Compound	Space group	Case	Theory	Remark	Result	experiment
ZnO	P42/mnm	-	SevenNet-l3i5 (machine-learned potential)	-	mean atomic volume 13 Å³/atom	ZnO (P63mc): volume 11.90 Å³/atom (298 K, diffraction)
ordered Mg0.25Cd0.5Zn0.25O	P3m1	-	MACE-MPA-0 (machine-learned potential)	-	heat of formation -1.6 eV per atom	-
CdCoTe2	R3m	-	MACE-MPA-0 (machine-learned potential)	not the ground state	modulus of rigidity (Hill average) 12.14 GPa; E_Hill 32.54 GPa; elastic modulus C11 51.84 GPa; elastic modulus C12 24.77 GPa; elastic modulus C13 20.16 GPa; elastic modulus C33 74.67 GPa	-
CaCdCl4	C2/m	2D sheet, 2 layers	PBE+D3(BJ)	-	E_vac − E_VBM 8.0 eV	-
(010)-oriented TlTaS3 surface	Pnma	5.3 Å film	DFT-PBE	-	calculated direct gap E_g,dir 1.330 eV	bulk TlTaS3 (Pnma): optical gap 0.78 eV (at an unstated temperature)
ordered W0.5Mo0.5Si2	Fddd	Cr substitutional on Mo (Cr_Mo), 1 in 4	DFT-PBEsol	-	substitution energy 0.6 eV	-
ScBC	P63/mmc	neutral C self-interstitial (C_i), 24-atom cell	DFT-r2SCAN	-	maximum atomic displacement in the host lattice 0.681 Å	-
Zr4PtZn	C2/m	(100) surface, 16.1 Å film	DFT-PBE	doubtful: the cell's symmetry or starting geometry may have kept it from a lower structure	work function Φ 3.2 eV	-
PbTiTe3	R3m	2D sheet, 1 layer	DFT-PBE	doubtful	work function Φ 4.2 eV	-
rock-salt caesium fluoride	Fm-3m	-	DFT-PBEsol	-	largest normal-mode wavenumber at the simulation cell's Brillouin-zone center 128.6 cm^-1	-
LiC	Immm	B substitutional on C (B_C), under -1.5% of biaxial strain in the (100) plane, 1 in 16	mBJ	doubtful	net spin magnetic moment per cell 1 Bohr magnetons	-
B20 cobalt monosilicide	-	Al substitutional on Si (Al_Si), 1 in 16	DFT-PBEsol	-	substitution energy 0.3 eV	-